Simulation summary

Compound, Space group, lab value, Functional, Remark, B/G ratio, Longitudinal wave speed cL [km s⁻¹], Shear wave velocity [km s⁻¹], Mean sound velocity vm [km s⁻¹], Debye temperature [K], κ_min [W/m-K]
Ca2WMoO6, "C2/m, monoclinic", -, r²SCAN+U, -, 2.89, 6.43, 3.13, 3.51, 454, 1.3
Mg4InSn3, "Pmmm, orthorhombic", -, r²SCAN, "metallic, and in good metals electrons carry most of the heat", 3.78, 3.65, 1.61, 1.82, 190, 0.47
Sr3ZnPtO6, "R-3c, rhombohedral", "Debye temperature = 396 K (powder, calorimetric, low-temperature heat capacity fit)", r²SCAN, -, 2.02, 5.41, 2.95, 3.29, 411, 1.1
Fe7GaN2, "Fm-3m, cubic", -, r²SCAN, "metallic, and in good metals electrons carry most of the heat", 2.79, 6.26, 3.08, 3.46, 464, 1.4
Cu2NiPS4, I-4, -, r²SCAN, -, 2.72, 5.56, 2.76, 3.10, 359, 0.94
Y2Ir4GaGe3, P-4m2, -, r²SCAN, "metallic, and in good metals electrons carry most of the heat", 3.98, 4.47, 1.94, 2.19, 250, 0.68
Rb2BaMo2O8, "R-3m, rhombohedral", -, r²SCAN, -, 2.44, 3.64, 1.87, 2.10, 238, 0.59
Ni2MnSnO6, "R3, rhombohedral", -, r²SCAN+U, -, 2.01, 7.39, 4.04, 4.50, 618, 1.8